{"compound": "Ti3SiO8", "space_group": "P2/m, #10", "system": "-1.2% biaxial strain in the (001) plane", "method": "PBEsol", "cell volume per atom [Å³/atom]": 10}
{"compound": "MgS2", "space_group": "R-3m, #166", "system": "+1.5% shear strain between [0001] and [1-100]", "method": "PET-OMAD-S (machine-learned potential)", "E_strained − E_unstrained [meV atom⁻¹]": 0.357, "stress in shear [GPa]": 0.383}
{"compound": "tetragonal SrSnO3", "space_group": "I4/mcm", "system": "at 7.5 GPa", "method": "rigid-ion Morse (force field)", "enthalpy difference with respect to the Pm-3m structure [meV atom⁻¹]": -7.98}
{"compound": "Ba2HfPbO6", "space_group": "P4/mmm, #123", "method": "MACE-MPA-0 (machine-learned potential)", "isotropic shear modulus μ (Hill approximation) [GPa]": 71.14, "Young's modulus (Voigt–Reuss–Hill average) [GPa]": 179.8, "C11 [GPa]": 237.8, "C12 [GPa]": 72.37, "C13 [GPa]": 72.29, "C33 [GPa]": 233.3}
{"compound": "NbW2PdSi5", "space_group": "Cm, #8", "method": "PET-OMat-S (machine-learned potential)", "lowest optical-branch frequency at the BZ center (negative for an imaginary mode) [cm⁻¹]": 74.54}
{"compound": "Cu2CdHfO4", "space_group": "C2/m", "system": "+2% biaxial strain in the (001) plane", "method": "PBE", "cell length a [Å]": 12.07, "lattice parameter b [Å]": 3.374, "length of lattice vector c [Å]": 6.011, "density [g cm⁻³]": 6.741, "mean nearest-neighbour distance [Å]": 1.948, "d_min(Hf–first shell) [Å]": 2.086}
{"compound": "Ce2SnS5", "space_group": "Pbam", "method": "LDA", "net magnetic moment μ [μB per atom]": 0.2}
{"compound": "Pb3SnTi2O9", "space_group": "Cm, #8", "method": "LDA+U", "directional harmonic mean hole mass ⟨1/mh*⟩⁻¹ [mₑ]": 0.577}
{"compound": "In3P2As", "space_group": "P3m1, #156", "system": "+1.5% biaxial strain in the (0001) plane, other dimensions held", "method": "PET-OMat-S+D3(BJ) (machine-learned potential)", "lowest optical-branch frequency at the BZ center (negative for an imaginary mode) [cm⁻¹]": 41.71}
{"compound": "Ge2STe", "space_group": "Cm", "system": "-1% biaxial strain in the (100) plane", "method": "HSE06@PBE", "calculated Eg (direct) [eV]": 0.807}
{"compound": "Ga3As2Sb", "space_group": "P3m1, #156", "method": "r²SCAN", "cell volume per atom [Å³/atom]": 25}
{"compound": "BaCl2", "space_group": "Pnma, #62", "system": "on the lattice of BaBr2", "method": "HSE06@PBE", "calculated Eg (direct) [eV]": 6.545}
{"compound": "FeGe2", "space_group": "Fmmm, #69", "system": "+3% shear strain between [100] and [001]", "method": "PBEsol", "remark": "doubtful", "E_strained − E_unstrained [meV atom⁻¹]": 2.846}
{"compound": "rock-salt YSe", "space_group": "Fm-3m", "system": "+2.4% biaxial strain in the (001) plane", "lab value": "unstrained YSe (Fm-3m): volume 23.19 Å³/atom (diffraction)", "method": "PBEsol", "cell volume per atom [Å³/atom]": 24}
{"compound": "cubic K2SiF6", "system": "+1.5% uniaxial strain along [111]", "method": "PBEsol", "E_strained − E_unstrained [meV atom⁻¹]": 0.267, "uniaxial stress (tension positive) [GPa]": 0.404}
{"compound": "Bi3SbSe6", "system": "two-dimensional crystal", "method": "r²SCAN+rVV10", "calculated Eg (direct) [eV]": 1.323}
{"compound": "BaCrSb2", "space_group": "I4/mmm", "method": "LDA", "density of states N(E) averaged over approximately EF ± 0.2 eV [states/eV per atom]": 0.744, "maximum local spin moment [μB]": 3.272}
{"compound": "TaMoCuAl5", "space_group": "P4/mmm, #123", "system": "-3% biaxial strain in the (001) plane", "method": "LDA", "density of states N(E) averaged over approximately EF ± 0.2 eV [states/eV per atom]": 0.310}
{"compound": "TiSiO4", "space_group": "P-6m2, #187", "system": "+3% uniaxial strain along [1-100]", "method": "PBE", "calculated Eg [eV]": 3.6}
{"compound": "W3VS7Se", "space_group": "P3m1, #156", "system": "-2% biaxial strain in the (0001) plane", "method": "PBE+D3(BJ)", "net magnetic moment μ [μB per atom]": 0.0}
{"compound": "WMoSe2Te2", "space_group": "P-6m2", "system": "+2.25% uniaxial strain along [1-100], other dimensions held", "method": "rVV10", "mean nearest-neighbour distance [Å]": 2.674, "d_min(W–first shell) [Å]": 2.603, "maximum first-shell bond length around tungsten [Å]": 2.621}
{"compound": "HoDy4Ni2Bi", "space_group": "I4/mcm, #140", "method": "PBE", "cell length a [Å]": 7.676, "length of lattice vector c [Å]": 13.50}
{"compound": "YCoGa5", "space_group": "P4/mmm, #123", "method": "r²SCAN", "density of states N(E) averaged over approximately EF ± 0.2 eV [states/eV per atom]": 0.252}
{"compound": "Ga4SeS3", "space_group": "P3m1", "method": "rSCAN", "remark": "doubtful: it includes the strain energy of another functional's geometry", "ΔEf [eV atom⁻¹]": -0.8}
{"compound": "TiWN2", "space_group": "R-3m", "system": "at 1.5 GPa", "method": "WC", "density of states N(E) averaged over approximately EF ± 0.2 eV [states/eV per atom]": 0.513, "average vF [10⁵ m/s]": 6.120}
{"compound": "Hf2Au", "space_group": "I4/mmm, #139", "method": "PBEsol", "lowest optical-branch frequency at the BZ center (negative for an imaginary mode) [cm⁻¹]": 83.87}
{"compound": "InGa3Te4", "space_group": "P3m1, #156", "system": "-2% uniaxial strain along [1-100]", "method": "HSE06@PBE", "calculated Eg (direct) [eV]": 0.983}
{"compound": "Gd7Fe4InGe12", "space_group": "P4/m", "method": "PBE+U", "net magnetic moment μ [μB per atom]": 1.9}
{"compound": "CsCl", "space_group": "Fm-3m, #225", "system": "on the lattice of RbCl", "lab value": "unstrained CsCl (Pm-3m): electronic permittivity 2.63 (290 K), refractive index 1.642 (at 589 nm, coordination number 8)", "method": "PBEsol", "mean electronic dielectric constant ε∞": 2.754, "static refractive index n(0) averaged over directions": 1.660, "birefringence (ne − no)": 0.000}
{"compound": "EuSiSb2", "space_group": "P3m1", "method": "SevenNet-l3i5 (machine-learned potential)", "remark": "doubtful: it relaxed to a cell whose proportions differ from the given one's by over 8%; without LO-TO splitting", "top zone-centre optical mode [cm⁻¹]": 355}
{"compound": "zinc-blende SiGe", "space_group": "F-43m", "method": "RPBE", "calculated Eg (direct) [eV]": 1.067}
{"compound": "AgNa7O4", "space_group": "R-3m, #166", "method": "WC", "calculated Eg [eV]": 1.0}